PBE gives orthorhombic tridymite (silicon(IV) oxide) (C2221, orthorhombic) a lattice parameter a of 5.046 angstrom, a unit-cell edge length b of 8.925 angstrom, a unit-cell edge length c of 8.380 angstrom, a crystallographic density Dx of 2.115 g/cm^3 and a mean nearest-neighbor separation of 1.620 angstrom. As measured, it has a = 5.034, b = 8.755, c = 8.212 Å (diffraction, on the paper's own axes) and a density of 2.26 g/cm³ (α-tridymite). PET-OMAD-S (machine-learned potential) predicts that Al2NP (P3m1, trigonal) (-2.4% uniaxial strain along [1-100]) has a V/N of 14.8 Å3/atom.